Computed values

hybrid DFT (HSE06) predicts that triclinic Cm2Zr3O9 in P1 has a computed least direct gap of 4.47 eV.
hybrid DFT (HSE06) predicts that K3YIr2O9 in P63/mmc has a largest atomic moment of 1.08 μB, a magnetisation of 0.00 T and a lead of parallel spins over the best other order of -127 meV per magnetic atom.
DFT (PBE) gives D022 VPd3 in I4/mmm a volume of 14.7 Å³/atom. Experimentally, it has a volume of 14.34 Å³/atom (diffraction).
r2SCAN+D4 predicts that monoclinic NHCl4 in Cm has a density of 2.03 g/cm³.
DFT (r2SCAN) gives cubic LuMg in Fd-3m a density of 6.38 g/cm³, a cohesive energy of 2.93 eV/atom and a states at Fermi level of 0.722 per eV per atom.
r2SCAN+rVV10 predicts that monoclinic CsMoI4 in C2/m has a density of 4.79 g/cm³, an energy above competing phases of 63 meV/atom and a cohesive energy of 2.91 eV/atom.
DFT (PBE) predicts that monoclinic PbSO4 in C2/m has a formation energy of -1.40 eV/atom. As measured, PbSO4 (BaSO4 type, Pnma) has a formation enthalpy of -219.9 kcal/mol (298 K).
DFT (PBE) gives rhombohedral InAs in R3m a net magnetic moment of 0.00 μB/atom.